DFT results

When Hf3NiPt2InSnSb (space group Imm2) is calculated with PBEsol, the atomic volume is 20.2 Å³/atom.
We ran r2SCAN+rVV10 on Mg22SnTe24 (magnesium tin telluride) (space group Amm2, #38) and found that its atomic volume is 33.7 Å³/atom.
We ran r2SCAN+rVV10 on orthorhombic AgF2 and found that its atomic volume is 13.6 Å³/atom. When it is measured, the volume is 13.80 Å³/atom (diffraction).
We ran r2SCAN+rVV10 on KNa2NbS4 (potassium sodium niobium sulfide) (space group P-421c, #114) and found that its atomic volume is 24.1 Å³/atom.
We ran r²SCAN on Tb4Zr2N5 (terbium zirconium nitride) (space group P-3m1, #164) and found that its atomic volume is 15.3 Å³/atom.
We ran r²SCAN on WTa2CsSi6N12 (space group P-62m, #189) and found that its atomic volume is 12.9 Å³/atom.
When CuLi2GeS4 (space group I-42m, #121) is calculated with r²SCAN, the atomic volume is 19.4 Å³/atom.
We ran r²SCAN on Ni16Be16H (nickel beryllium hydride) (space group I4/mmm, #139) (nonmagnetic calculation) and found that its atomic volume is 8.5 Å³/atom.
We ran rev-vdW-DF2 on Ba3Cu4 intermetallic (space group R-3m, #166) and found that its atomic volume is 29.9 Å³/atom.
We ran r²SCAN on CuPt2O3 (copper platinum oxide) (space group C2/m, #12) and found that its atomic volume is 11.5 Å³/atom.
We ran r2SCAN+U on CoGeTeO6 (space group P-421m, #113) and found that its atomic volume is 10.5 Å³/atom.
When Lu2Y2Ge3 (lutetium yttrium germanide) (space group I213, #199) is calculated with r²SCAN, the atomic volume is 23.7 Å³/atom.
When Bi5HfO19N4F (space group P1, #1) is calculated with optB86b-vdW, the atomic volume is 12.7 Å³/atom.
We ran PBE0 on Al3O4F (space group Cmcm, #63) and found that its atomic volume is 10.1 Å³/atom.
We ran HSE06 on BeCaSi2P4 (space group Pc, #7) and found that its atomic volume is 21.1 Å³/atom.
We ran r²SCAN on NdPaO4 (neodymium protactinium oxide) (space group Fd-3m, #227) and found that its atomic volume is 13.8 Å³/atom.
When SrMg3Rh2 intermetallic (space group P6/mmm, #191) is calculated with r²SCAN, the atomic volume is 20.9 Å³/atom.
When ZnGeN2 (space group C222, #21) is calculated with HSE06, the atomic volume is 11.3 Å³/atom. In the lab, ZnGeN2 (Pna21) shows a volume of 11.40 Å³/atom (diffraction).
When AgSrTeF (space group P4/nmm, #129) is calculated with r2SCAN+rVV10, the atomic volume is 22.3 Å³/atom.
When Cd2FeRu(P2O7)2 (space group P-1) is calculated with r2SCAN+D4, the atomic volume is 11.7 Å³/atom.
When LuGa3 intermetallic (space group P63/mmc, #194) is calculated with BEEF-vdW, the atomic volume is 19.1 Å³/atom. In experiments on LuGa3 (Pm-3m), the volume is 18.11 Å³/atom (diffraction).
When TiTaN2 (space group R-3m) is calculated with revTPSS, the atomic volume is 10.0 Å³/atom.
When Ru2TaO6 (ruthenium tantalum oxide) (space group P42/mnm, #136) is calculated with r²SCAN, the atomic volume is 11.0 Å³/atom.
We ran r2SCAN+rVV10 on K3CuTe2 (potassium copper telluride) (space group R-3c, #167) and found that its atomic volume is 39.7 Å³/atom.
We ran r²SCAN on Mg2Sc6B8F (space group P3m1, #156) and found that its atomic volume is 12.9 Å³/atom.
We ran r2SCAN+U on V2O5 (vanadium oxide) (space group P212121, #19) and found that its atomic volume is 14.6 Å³/atom. When V2O5 (Pmmn) is measured, the volume is 12.65 Å³/atom (diffraction).
When Zr11C10O2 (space group P-3m1, #164) is calculated with r²SCAN, the atomic volume is 12.9 Å³/atom.
We ran r²SCAN on TaFeAl intermetallic (space group Imma, #74) and found that its atomic volume is 14.3 Å³/atom.
We ran r2SCAN+rVV10 on Ag (space group Cmmm, #65) and found that its atomic volume is 18.3 Å³/atom. In experiments on Ag (Fm-3m), the volume is 16.87 Å³/atom (diffraction).
We ran r²SCAN on TiP2O7 (space group P21/c, #14) and found that its atomic volume is 12.9 Å³/atom.
We ran r²SCAN on MgAg2GeO4 (space group I-4, #82) and found that its atomic volume is 13.7 Å³/atom.
When Sc4GeN3 (space group P63/mmc, #194) is calculated with r²SCAN, the atomic volume is 13.3 Å³/atom.